First-principles data

formula; space group; system; theory; remark; result; experiment
Ru2Ge3; P-3m1; -; DFT (PBE); -; "density 8.669 g/cc; ⟨d_NN⟩ 2.555 Å; unit-cell parameter a 4.074 Å; length of lattice vector c 5.599 Å; ⟨d⟩ from the Ru site to its 11 NNs 2.735 Å"; Ru2Ge3 (orthorhombic, Pbcn): density 9.23 g/cm³
Mo1 Te2; -; 2D sheet, biaxial in-plane strain ε = -1%; HSE06 hybrid DFT; -; theoretical direct gap E_g,dir 1.651 eV; -
MnFeCo3Ni3; P4mm; -; rSCAN; doubtful: it includes the strain energy of another functional's geometry; heat of formation -0.09 eV per atom; -
Bi3 Sb1; R3m; biaxial ε_∥ = +0.5%, (0001) plane; DFT (PBEsol); -; "strain-induced change in total energy 0.414 meV per atom; mean in-plane normal stress in the tension-positive convention 0.409 GPa"; -
2H β-GaSe; -; biaxial ε_∥ = +1.6%, (0001) plane; PET-OMat-S+D3(BJ) (machine-learned potential); without LO-TO splitting; top zone-centre optical mode 293 cm^-1; unstrained GaSe (hexagonal layered (beta), P63/mmc): highest zone-centre phonon 306.4 cm⁻¹ (single crystal, Raman scattering)
ordered W0.5Mo0.5S2; P-6m2; -; optB88-vdW; -; theoretical direct gap E_g,dir 1.452 eV; W0.5Mo0.5S2 (alloy, P63/mmc): smallest direct gap 1.85 eV (photoluminescence)
MgCoO2; P3m1; -; rigid-ion Morse (force field); not the ground state; "Voigt–Reuss–Hill shear modulus 31.41 GPa; modulus of elasticity (Hill average) 86.52 GPa; C11 170.6 GPa; C12 111.3 GPa; C13 98.67 GPa; C33 124.0 GPa"; -
Ge1 Mg1 N4 Pb2; Ama2; -; DFT (PBEsol); -; "density of states N(E) averaged over approximately E_F ± 0.4 eV 0.269 states/eV per atom; energy per atom referenced to the I-4 atomic arrangement 22.82 meV per atom"; -